{"formula": "HgCdO2", "sg": "C2/m", "xc": "r2SCANh", "calculated least direct gap [eV]": 1.80, "density [g/cm³]": 8.95, "energy above competing phases [meV/atom]": -17}
{"formula": "LiBa4Mo2N7", "sg": "P2/c", "xc": "HSE", "calculated least direct gap [eV]": 2.90}
{"formula": "Mg2SnGe(SO4)6", "sg": "R3", "xc": "r2SCANh", "calculated least direct gap [eV]": 4.94, "calculated band gap with spin-orbit coupling [eV]": 4.93, "density [g/cm³]": 3.15, "energy above competing phases [meV/atom]": -14}
{"formula": "BaCd2O3", "sg": "Pmmn", "xc": "HSE", "calculated least direct gap [eV]": 2.46}
{"formula": "KSrP", "sg": "Pnma", "xc": "HSE", "calculated least direct gap [eV]": 2.18, "calculated band gap with spin-orbit coupling [eV]": 2.18, "density [g/cm³]": 2.73, "energy above competing phases [meV/atom]": -38}
{"formula": "tetragonal BaMoO4", "xc": "HSE", "calculated least direct gap [eV]": 5.56, "observed": "optical gap 4.3 eV (scheelite, powder, solid-state synthesis at 900 C, crystallite size 154 nm, UV-Vis absorption)"}
{"formula": "Cr3(PO4)2", "sg": "P21/c", "xc": "r2SCAN+U", "calculated least direct gap [eV]": 2.16}
{"formula": "SrSmGa3O7", "sg": "Cmm2", "xc": "HSE", "remark": "4f levels left out", "calculated least direct gap [eV]": 5.00, "calculated band gap with spin-orbit coupling [eV]": 4.99}
{"formula": "Zn2GaO2N", "sg": "Cmc21", "xc": "HSE", "calculated least direct gap [eV]": 2.61, "calculated band gap with spin-orbit coupling [eV]": 2.60, "density [g/cm³]": 5.79, "energy above competing phases [meV/atom]": 19}
{"formula": "MgAl2SiN4", "sg": "Pc", "xc": "HSE", "calculated least direct gap [eV]": 5.50, "density [g/cm³]": 3.22, "energy above competing phases [meV/atom]": 27}
{"formula": "Au3F8", "sg": "P21/c", "xc": "HSE", "calculated least direct gap [eV]": 2.99}
{"formula": "ordered BeTe0.75Se0.25", "sg": "P-4m2", "xc": "r²SCAN", "calculated least direct gap [eV]": 2.31}
{"formula": "perovskite LaLuO3", "xc": "HSE", "calculated least direct gap [eV]": 6.39, "calculated band gap with spin-orbit coupling [eV]": 6.35, "observed": "optical gap 5.6 eV (at an unstated temperature, on a single crystal)"}
{"formula": "Cu2SiTe3", "sg": "Imm2", "xc": "HSE", "calculated least direct gap [eV]": 0.21, "calculated band gap with spin-orbit coupling [eV]": 0.00, "density [g/cm³]": 5.67, "energy above competing phases [meV/atom]": 8, "observed": "Cu2SiTe3 (phase not stated): density 5.69 g/cm³ (X-ray density from lattice parameters)"}
{"formula": "La2ZrO5", "sg": "C2/c", "case": "non-spin-polarized", "xc": "r²SCAN", "calculated least direct gap [eV]": 3.78}
{"formula": "Rb4AuI3", "sg": "Cmmm", "xc": "r2SCANh", "calculated least direct gap [eV]": 4.07, "calculated band gap with spin-orbit coupling [eV]": 4.01, "density [g/cm³]": 3.92, "energy above competing phases [meV/atom]": 21}
{"formula": "RbSbB2O6", "sg": "Pmn21", "xc": "HSE06+D3", "calculated least direct gap [eV]": 5.56, "calculated band gap with spin-orbit coupling [eV]": 5.12, "density [g/cm³]": 4.14, "energy above competing phases [meV/atom]": 25}
{"formula": "TbGeO3Cl", "sg": "C2/m", "xc": "HSE", "remark": "4f levels left out", "calculated least direct gap [eV]": 6.01}
{"formula": "ferroelectric LiNbO3", "sg": "R3c", "xc": "HSE", "calculated least direct gap [eV]": 5.10, "calculated band gap with spin-orbit coupling [eV]": 4.98, "observed": "smallest direct gap 3.9 eV (single crystal, 298 K, direct transition), band gap 4.19 eV (ultraviolet reflectivity)"}
{"formula": "Ag4Sn3Se8", "sg": "P4132", "xc": "HSE", "calculated least direct gap [eV]": 0.14}
{"formula": "BaZn2O3", "sg": "Cmc21", "xc": "HSE", "calculated least direct gap [eV]": 3.54, "calculated band gap with spin-orbit coupling [eV]": 3.54, "density [g/cm³]": 5.81, "energy above competing phases [meV/atom]": 9}
{"formula": "CdSb4Se7", "sg": "P-3m1", "xc": "HSE", "calculated least direct gap [eV]": 0.43, "calculated band gap with spin-orbit coupling [eV]": 0.31}